Computed values

monoclinic IO2F (Cc, monoclinic), +1% biaxial strain parallel to (010)
functional: G0W0+BSE
E_b^exc of the direct-exciton ground state: 0.806 eV
energy of the first bright exciton: 3.412 eV
n_BSE(589 nm): 2.226

tetragonal HfO2
functional: r²SCAN
remark: without LO-TO splitting
highest optical phonon frequency at Γ: 688 cm^-1
experimental value: HfO2 (P21/c): highest zone-centre phonon = 773 cm⁻¹ (Raman scattering)

Ba3Sc2O7 (I4/mmm)
functional: optPBE-vdW
formation enthalpy: -3.07 eV atom⁻¹

YWN3 (Pm)
functional: PBEsol
remark: without LO-TO splitting
highest optical phonon frequency at Γ: 916 cm^-1

HfZrSnS6 (Cm)
functional: CAM-B3LYP
calculated direct band gap: 5.085 eV

TiRuCoGa (F-43m)
functional: HSEsol
lowest zone-center optical phonon frequency (negative if imaginary): 238.6 cm^-1

Ti3N4 (Pnma)
functional: optB88-vdW
calculated direct band gap: 0.174 eV

NaInTe2 (R-3m)
functional: PET-OMat-S (machine-learned potential)
B_0: 28 GPa

cubic Ca2AlAsO6 (Fm-3m, cubic)
functional: r²SCAN
lowest zone-center optical phonon frequency (negative if imaginary): -180.1 cm^-1
orientationally averaged electronic relative permittivity ε_r,∞: 3.636
long-wavelength index of refraction (isotropic average): 1.907
optical anisotropy Δn (n_e − n_o): 0.000

tetragonal Be2STe (I-42d, tetragonal)
functional: PBEsol
formation enthalpy: -0.67 eV atom⁻¹

orthorhombic TaNbMo2P4 (Pmm2, orthorhombic)
functional: r²SCAN
formation enthalpy: -0.87 eV atom⁻¹

hexagonal ScNiGe (P-62m, hexagonal)
functional: SevenNet-0 (machine-learned potential)
formation enthalpy: -0.81 eV atom⁻¹

orthorhombic Hf2CrN (Immm, orthorhombic)
functional: MN15-L
electronic DOS in a window of about ±0.2 eV centered on the Fermi energy: 0.631 states/eV per atom
average Fermi velocity: 3.082 10⁵ m/s
spin polarization near the Fermi level: 26.02 %
largest on-site spin moment: 2.822 Bohr magnetons

Rb2AgRhH6 (P-3m1), -4.5% biaxial strain in the (0001) plane
functional: r²SCAN
volume: 14.9 A^3/atom

rhombohedral Al5P3Sb2 (R3m, rhombohedral), -4.5% biaxial strain parallel to (10-10)
functional: HSE06
remark: doubtful: the gap is so narrow that the bands may be crossed or inverted
calculated direct band gap: 0.679 eV

cubic Na8Se3O (Pm-3m, cubic)
functional: PBEsol+D3(BJ)
calculated bandgap: 1.58 eV

rhombohedral Au2AgZn4 (R-3m, rhombohedral)
functional: r2SCAN+SOC
volume: 16.5 A^3/atom

tetragonal CsRbSr2Bi2 (P4mm, tetragonal)
functional: HSE06
volumetric mass density: 4.532 g/cm³
average distance from each atom to its closest neighbor: 3.540 Å
lattice constant a: 5.776 Å
length of lattice vector c: 8.915 Å
average distance from the Bi site to its 5 nearest neighbors: 3.483 Å

In3Ga2P4As (Imm2), -0.5% biaxial strain in the (001) plane
functional: r2SCAN-L
volume: 23.9 A^3/atom

β-PbO2, +1% biaxial strain parallel to (110)
functional: SG4
volume: 14.4 A^3/atom
experimental value: unstrained PbO2 (P42/mnm): volume = 13.88 Å³/atom (diffraction)

tetragonal Au2NiSn (P4/mmm, tetragonal)
functional: r²SCAN
ρ_0λ within the basal plane: 9.409 10⁻¹⁶ Ω m²
ρλ product along [001]: 9.425 10⁻¹⁶ Ω m²

rhombohedral Zn2InGa3O8 (R-3m, rhombohedral)
functional: PBEsol
formation enthalpy: -1.76 eV atom⁻¹

tetragonal K6Au4BrCl (I4/mmm, tetragonal)
functional: GW (G0W0@r2SCAN)
calculated direct band gap: 1.749 eV

Cu4O3 (I41/amd)
functional: BEEF-vdW
electronic DOS in a window of about ±0.4 eV centered on the Fermi energy: 0.445 states/eV per atom
spin polarization near the Fermi level: 7.20 %
largest on-site spin moment: 0.302 Bohr magnetons
experimental value: ordered moment = 0.46 μB (for Cu, on Cu²⁺, the only magnetic site, by neutron diffraction, on a natural single crystal)

SiGe7 (P-4m2), -3% uniaxial strain along [110], other dimensions held
functional: HSE06
calculated bandgap: 0.68 eV

monoclinic Fe2RuCo3Ga6 (C2/m, monoclinic)
functional: SevenNet-l3i5 (machine-learned potential)
formation enthalpy: -0.23 eV atom⁻¹

CuGaC4PN3 (R3m)
functional: GAM
remark: doubtful: it includes the strain energy of another functional's geometry
formation enthalpy: 0.49 eV atom⁻¹

orthorhombic WRuPtPd (Pmmm, orthorhombic)
functional: r²SCAN
lowest zone-center optical phonon frequency (negative if imaginary): 40.76 cm^-1

Cd2Sn4Se5Te (P3m1)
functional: r²SCAN
volume: 26.7 A^3/atom

MoCd4 (Im-3m)
functional: MACE-MPA-0 (machine-learned potential)
volume: 27.2 A^3/atom

tetragonal Sn4GeTe5 (I4, tetragonal), +1.12% [100]/[001] shear strain
functional: HISS
calculated direct band gap: 0.528 eV
E(ε) − E(0): -3.545 meV per atom
shearing stress: -0.425 GPa

orthorhombic LaCaNiCu (Amm2, orthorhombic)
functional: r²SCAN
formation enthalpy: -0.16 eV atom⁻¹